Crystal  Space group  Case  Theory  Remark  Result  experimental value
Se10SnZr4  C2/m  isolated sheet, 2 layers  HSE06+D3  -  ionization potential 6.28 eV  -
lanthanum yttrium sulfide(110) surface  P21/m  10.6 Å film  HISS  doubtful: it includes the strain energy of another functional's geometry  surface energy 0.77 J/m²  -
As2CaCu2(11-20) surface  P-3m1  8.0 Å film  PET-OMAD-S (machine-learned potential)  -  surface energy 0.74 J/m²  -
Cu3NiPt(010) surface  Imm2  7.0 Å film  r2SCAN  -  surface energy 1.93 J/m²  -
C5Hf2Nb2Ti  R3m  neutral hafnium vacancy (site 1 of 2), 40-atom cell, from the pure elements  PBEsol  -  formation energy 7.82 eV  -
AlC2MgV4(11-20) surface  P-6m2  4.4 Å film  HSE06  -  work function 3.81 eV  -
Al2Ba3Ge2(100) surface  Immm  4.3 Å film  SevenNet-0 (machine-learned potential)  -  surface energy 0.48 J/m²  -
Ta3Ti2V2C7  R-3m  Ge substituting for C (next to 3 Ta and 3 Ti), 14.3% Ge  optB88-vdW  -  density of states within about 0.4 eV of the Fermi level 0.434 states/eV per atom  -
Cu4MnS5(100) surface  I-4  4.0 Å film  vdW-DF2  -  work function 5.55 eV  -
YZnSbO  P4/nmm  -  r2SCAN  -  mean electron effective mass 0.89 electron masses  -
ZnSnSiO5  C2/c  -  SevenNet-0 (machine-learned potential)  -  volume 12.9 Å³ per atom  -
MgLa2YO  P4/mmm  neutral Y-on-Mg antisite, 40-atom cell  LDA  -  density of states within about 0.4 eV of the Fermi level 0.817 states/eV per atom  -
Al2IrMg4Pt  P-6m2  substitutional palladium impurity at the platinum site, 1 in 4  PBEsol  -  density of states within about 0.4 eV of the Fermi level 0.449 states/eV per atom  -
Ag4Au5Pt  P4/mmm  substitutional nickel impurity at the silver site (site 1 of 2), 1 in 16  r2SCAN+rVV10  -  density of states within about 0.4 eV of the Fermi level 0.392 states/eV per atom  -
Ag6Ca3SiSn5  Fmm2  -  HISS  -  theoretical band gap 0.00 eV  -
Ag10In3SnSb2  Pm  neutral In vacancy (next to 10 Ag and 2 Sb), 32-atom cell, from the pure elements  r2SCAN+D3(BJ)-ATM  doubtful: it includes the strain energy of another functional's geometry  formation energy 0.86 eV  -
Cu9Pd2Pt  P4/mmm  neutral palladium vacancy, 48-atom cell  r2SCAN  -  mean outward shift of the defect site's first shell of neighbours -0.056 Å; largest shift of a host atom 0.062 Å  -
Au3CsRb2Sb2  R-3m  -  PET-OMat-S (machine-learned potential)  -  elastic constant C44 7.38 GPa; highest zone-centre vibration of the computed cell 179.2 cm⁻¹; Poisson's ratio (Hill average) 0.330; longitudinal speed of sound in a polycrystal 1.865 km/s; transverse speed of sound in a polycrystal 0.940 km/s; elastic Debye temperature 94.56 K  -
Ge4Si3Sn5  Cm  substitutional bismuth impurity at the tin site (next to 1 Ge and 3 Sn), 1 in 15  r2SCAN  -  density of states within about 0.4 eV of the Fermi level 0.199 states/eV per atom  -
MgNa4Se6Si2  C2  -  LDA  -  theoretical widest gap near the Fermi level 2.645 eV; theoretical gap between filled and empty levels 2.645 eV  band gap 2.85 eV (UV-vis-NIR diffuse reflectance)
AgAl3In2Se8  P-4  -  r2SCAN  -  mean electron effective mass 0.21 electron masses  -
Ge4La3Pd2Pt2  Immm  neutral platinum-on-germanium antisite (3-fold site), 33-atom cell, from the pure elements  rev-vdW-DF2  doubtful: it includes the strain energy of another functional's geometry  formation energy 0.13 eV  -
Ga3Pt2Sc3  P-62m  -  r2SCAN+SOC  -  formation energy -0.96 eV per atom  -
InCu3O2  Cmce  (110) surface, 6.9 Å film  r2SCAN  -  surface energy 0.62 J/m²  -
AgF6Ti  P-1  neutral interstitial oxygen atom, 32-atom cell  PBE0  doubtful  theoretical widest gap near the Fermi level 3.077 eV  -
CoTaTe2  P21/c  isolated sheet, 1 layer  rVV10  -  formation energy -0.15 eV per atom  -
Pt5Rh4  I4/mmm  -  r2SCAN+D3(BJ)-ATM  -  volume 14.5 Å³ per atom  -
Nb3MoWAl  Cm  -  PET-OMat-S (machine-learned potential)  -  bulk modulus 182 GPa  -
Ir3MoSi3Ti2  Amm2  -  r2SCAN  -  volume 14.4 Å³ per atom  -
La2CuZnSi2  P-6m2  (11-20) surface, 8.3 Å film  HSE06  doubtful: it includes the strain energy of another functional's geometry  surface energy 1.30 J/m²  -
CrF5K2O  Cmcm  -  LDA  doubtful: it includes the strain energy of another functional's geometry  formation energy -2.77 eV per atom  -
monoclinic wolframite-type cupric tungstate(001) surface  -  5.0 Å film  r2SCAN  not the ground state  electron affinity 6.54 eV  -